Calculated properties

crystal  symmetry  case  functional  remark  result  expt.
β-MoMgO4  #12  P-on-Mg substitution (site 1 of 2), dopant: P, 12.5%  DFT-PBEsol  doubtful: differences from other cells or methods may come from unequal k-meshes, smearings or other settings  largest spin moment on one atom 0.397 μB  -
half-Heusler BiNiGd  -  -  DFT (r2SCAN)  -  largest spin moment on one atom 6.836 μB  -
CuBa2Ge2O7  #113  (100) slab, thickness t = 8.5 Å  DFT (r2SCAN)  -  largest spin moment on one atom 0.577 μB  -
Bi4Ni4Ce3La  #215  -  DFT (r2SCAN)  -  largest spin moment on one atom 0.683 μB  -
MnTl2SiSe4  #121  (100) slab, thickness t = 7.9 Å  DFT (r2SCAN)  not the ground state  largest spin moment on one atom 4.449 μB  -
ZrGd2O5  #63  -  hybrid DFT (HSE06)  -  largest spin moment on one atom 6.910 μB  -
Pt2CoW  #139  (100) slab, thickness t = 5.7 Å  DFT-PBEsol  -  largest spin moment on one atom 1.539 μB  -
K2NiO2  I4/mmm  (110) surface, 11.1 Å film  PBEsol+U  -  largest spin moment on one atom 1.470 μB  -
CaSc2MoO6  R3  -  DFT-PBEsol  -  largest spin moment on one atom 1.153 μB  -
CrCa3N3  #63  -  TASK  doubtful: differences from other cells or methods may come from unequal k-meshes, smearings or other settings  largest spin moment on one atom 1.142 μB  -
Mo2CaO4  #74  -  GAM  -  largest spin moment on one atom 2.176 μB  -
NbFeBa2O6  #225  -  DFT-PBEsol  not the ground state  largest spin moment on one atom 3.916 μB  -
YVO3  Pnma  -  SCAN+rVV10  -  largest spin moment on one atom 1.825 μB  ordered moment 1.72 μB (low-temperature perovskite phase (below 75 K), single crystal, for V, neutron diffraction magnetic refinement)
Mn2MgCl6  #12  sheet, 1-layer-thick film  HISS  not the ground state  largest spin moment on one atom 4.644 μB  -
CrSc2F8  #12  (110) slab, thickness t = 15.3 Å  hybrid DFT (HSE06)  -  largest spin moment on one atom 3.321 μB  -
VTbO4  #141  -  HISS  -  largest spin moment on one atom 5.915 μB  -
RuLi5O4  #12  -  SCAN+rVV10  -  largest spin moment on one atom 2.270 μB  -
RuCa6O8  #139  -  DFT (r2SCAN)  -  largest spin moment on one atom 1.319 μB  -
BaCuMnSe3  Cmcm  -  hybrid DFT (HSE06)  -  largest spin moment on one atom 4.310 μB  -
CaMg2MnSe4  Fmmm  -  DFT-PBEsol  -  largest spin moment on one atom 4.252 μB  -
SrCuF4  I4/mcm  -  PBEsol+SOC  -  largest spin moment on one atom 0.692 μB; largest orbital moment on one atom, in size 0.136 μB  -
Zr3HfS6Se2  #8  Bi-on-Se substitution (site 1 of 2), dopant: Bi, 12.5%  r2SCAN0  -  largest spin moment on one atom 0.352 μB  -
RhMnTiGe  #216  (110) slab, thickness t = 8.4 Å  DFT-PBEsol  -  largest spin moment on one atom 2.744 μB  -
Ni4MgO8  #166  -  DFT-PBEsol  doubtful: the moment doesn't fit the electron count, so bands are partly filled on this k-mesh  largest spin moment on one atom 1.434 μB  -